DFT (PBEsol) predicts that the B2AsSb (11-20) surface in P3m1, #156 (7.1 Å thick film) has a computed min. direct gap of 1.051 eV.
LAK gives GeSb2SeTe3 in R3m, #160 a computed min. direct gap of 0.274 eV.
HSE06@PBE gives the (11-20) surface of InAlN2 in R3m (8.3 Å film) a computed min. direct gap of 1.978 eV. In experiments on Al0.5In0.5N (alloy, wurtzite, P63mc), the optical gap is 2.56 eV (film, sputtered on sapphire, degenerate n-type 10^20-10^21 cm-3, Burstein-Moss shifted).
revPBE+D3 predicts that the (0001) surface of beta-Si3N4 in P63/m (4.4 Å film) has a computed min. direct gap of 1.171 eV. As measured, bulk Si3N4 (cubic spinel, Fd-3m) has a band gap of 4.8 eV (powder, soft X-ray absorption and emission spectroscopy).